zirconium triselenide (ZrSe3) (P21/m, No. 11) by the study of doping limits (r2SCAN+rVV10, against HSE06's band edges) -> n-type Fermi-level limit below E_C -0.49 eV, p-type doping limit above the VBM -0.82 eV
calcite-type scandium borate (R-3c, No. 167), without spin polarization by DFT-r2SCAN -> cell volume per atom 10.0 A^3/atom [observed: ScBO3 (R-3c): volume = 9.93 Å³/atom (diffraction)]
Pb2Bi2Te5 (P-3m1, No. 164) by vdW-DF3-opt2 -> magnetization M 0.00 Bohr magnetons per atom
CaB2C6 (Fmm2, No. 42) by derived from a search for surface states (r2SCAN) (remark: may differ on a face or cut of like energy) -> semi-local surface gap normalised to the bulk value, E_g,surf/E_g,bulk 0.00 %
mercurous tungstate (Hg2WO4) (C2/c, No. 15), (010)-oriented surface by DFT-r2SCAN -> surface energy per unit area 0.23 J/m2
Ba2SrWO6 (C2/m, No. 12) by r2SCAN+rVV10 -> theoretical band gap 3.31 eV
Al12Si (Im-3, No. 204), (310)-oriented surface by DFT-r2SCAN -> workfunction 4.18 eV
Ra3Sn2S7 (P21/c, No. 14) by r2SCAN+rVV10 -> cell volume per atom 30.4 A^3/atom